PET-OMAD-S (machine-learned potential) gives ordered In0.8Al0.2P [R3m, no. 160] a cell volume per atom of 24.4 Å3/atom.
PBEsol gives BaIn2O4 [I4_1/amd, no. 141] a cell volume per atom of 16.0 Å3/atom. Measurements on BaIn2O4 (P21/c) find a volume of 14.68 Å³/atom (diffraction).
PET-MAD-S 1.6+D3(BJ) (machine-learned potential) gives Be4Mg3Se2Te5 [R3m] a cell volume per atom of 24.8 Å3/atom.
SCAN+rVV10 predicts that ScTa2Ga4 [I4/mmm, no. 139] has a cell volume per atom of 16.7 Å3/atom.